Calculations on the vanadium iridium silicide V2Ir3Si (space group #123) with SevenNet-l3i5 (machine-learned potential) yield a compression modulus of 313 GPa. Calculations on TiIr (space group Pm-3m) with HSE06 yield a theoretical band-gap energy of 0.00 eV. Measurements on TiIr (phase not stated) find a band gap of 0 eV (a metal, no gap). Calculations on the cesium tin hydride Cs2SnH6 (space group #164) with r²SCANh yield a theoretical band-gap energy of 2.66 eV. Calculations on intermetallic Rh2CdIn (space group #123) with SCAN+rVV10 yield an E_form of -0.33 eV atom⁻¹. Calculations on Zn4OS3 (space group #31) with r2SCAN (remark: without LO-TO splitting) yield a maximum zone-center phonon frequency (no LO-TO splitting) of 455 1/cm. With r²SCAN+SOC, we obtain for Ta2GaC MAX phase an average DOS within approximately ±0.2 eV of the Fermi level of 0.383 states/eV per atom. With TASK, we obtain for the indium gallium aluminum nitride InGaAl2N4 (space group #166) a theoretical band-gap energy of 3.63 eV. With PET-MAD-S 1.6 (machine-learned potential), we obtain for Fr2SnCl4 (space group I4/mmm) a G_VRH of 10.33 GPa, a polycrystalline Young's modulus (Hill) of 26.34 GPa, an elastic stiffness constant C11 of 49.14 GPa, an elastic stiffness constant C12 of 2.94 GPa, an elastic stiffness constant C13 of 8.70 GPa and an elastic stiffness constant C33 of 37.34 GPa. With LDA, we obtain for intermetallic Nb2IrCo3 (space group #166) (fixed Zr2IrCo3 cell) a net magnetization of 0.17 μB per atom. Calculations on ordered In0.6Al0.4P (space group #119) with PBEsol yield a compression modulus of 75 GPa. With HISS, we obtain for the zirconium vanadium boride ZrVB4 (space group #191) (SL with (m, n) = (1, 1)) an average DOS within approximately ±0.4 eV of the Fermi level of 0.245 states/eV per atom. Calculations on the strontium bismuth oxide Sr2Bi2O7 (space group #74) (+1% biaxial strain in (010), no Poisson relaxation) with HSE06 yield a mean nearest-neighbor separation of 2.151 Å, a shortest Sr–neighbor distance in the first coordination shell of 2.423 Å and a maximum first-shell Sr–neighbour separation r_max of 2.956 Å. With WC, we obtain for InAlP2 (space group P3m1) (-2.25% uniaxial strain along [0001]) a theoretical band-gap energy of 1.46 eV. In experiments on Al0.5In0.5P (alloy, F-43m), the smallest direct gap is 2.69 eV (film, 5 K). With r2SCAN, we obtain for KScIn2I5Cl (space group P1) an atomic volume of 42.3 Å3/atom. With HISS, we obtain for TaNb3Mo4 (space group Pmmm) (-0.8% uniaxial strain along [010]) an average DOS within approximately ±0.2 eV of the Fermi level of 0.528 states/eV per atom, a strain energy of 0.613 meV per atom and a stress along the uniaxial loading direction (positive for tension) of -0.747 GPa. Calculations on the nickel sulfide NiS2 (space group #58) with OFR2 yield an E_form of -0.38 eV atom⁻¹. Experimentally, NiS2 (Pa-3) has a formation enthalpy of -34 kcal/mol (298 K). Calculations on Hf2GeSiO8 (space group #12) with PBEsol yield an average electron effective mass of 0.40 m_e. Calculations on ordered Mo0.375W0.625 (space group #119) with HSE06 (remark: doubtful: it includes the strain energy of another functional's geometry) yield an E_form of 0.00 eV atom⁻¹. With MACE-MPA-0 (machine-learned potential), we obtain for GaAl3P2Bi2 (space group #160) (+0.75% isotropic strain within the (0001) plane) a lowest optical phonon frequency at Γ (imaginary shown as negative) of 34.91 1/cm. With r2SCAN, we obtain for ordered CdS0.6Te0.4 (space group #119) (uniaxial strain ∥ [001]: -1.5%) a theoretical band-gap energy of 0.99 eV. Measurements on CdS0.6Te0.4 (alloy) find an optical gap of 1.54 eV (film, direct allowed transition, Tauc plot). With r²SCAN+rVV10+SOC, we obtain for intermetallic ZnSc2In (space group #63) an E_form of -0.49 eV atom⁻¹. With r²SCAN+D3(BJ), we obtain for Mg2Zn2SeS3 (space group #5) (remark: doubtful: it includes the strain energy of another functional's geometry) an E_form of -1.30 eV atom⁻¹. With SCAN, we obtain for GaAl4P5 (space group I-4m2) a directional harmonic mean hole mass ⟨1/m_h*⟩⁻¹ of 0.336 m_e. With r²SCAN+rVV10, we obtain for NaCuHgSnSe4 (space group #82) (+2.4% isotropic strain within the (110) plane) an atomic volume of 27.7 Å3/atom.